| formula | space group | functional | result | experimental value |
|---|---|---|---|---|
| monoclinic CsTi(C2O4)2·5H2O | P21/m | r²SCAN+U+rVV10 | magnetisation 0.041 T | - |
| tetragonal CoNi2Rh | I4/mmm | DFT-r2SCAN | magnetisation 1.15 T; spin polarisation at Fermi level -61 % | - |
| Li2VOF4 | Cc | r²SCAN+U | magnetisation 0.14 T | - |
| NaGd(SO4)2 | P21/m | DFT-r2SCAN | magnetisation 0.53 T | - |
| RhPd2Ag | P4/mmm | DFT-r2SCAN | magnetisation 0.37 T; spin polarisation at Fermi level -40 % | - |
| monoclinic FeNi2 | C2/m | DFT-r2SCAN | magnetisation 1.53 T; spin polarisation at Fermi level -65 % | FeNi2 (alloy, Fm-3m): saturation moment per atom = 1.444 μB (2 K, SQUID) |
| trigonal CsMnCrF6 | P312 | r²SCAN+U | magnetisation 0.56 T | - |
| rhombohedral La8NTe3S3 | R-3m | r²SCAN+rVV10 | magnetisation 0.022 T; spin polarisation at Fermi level -54 % | - |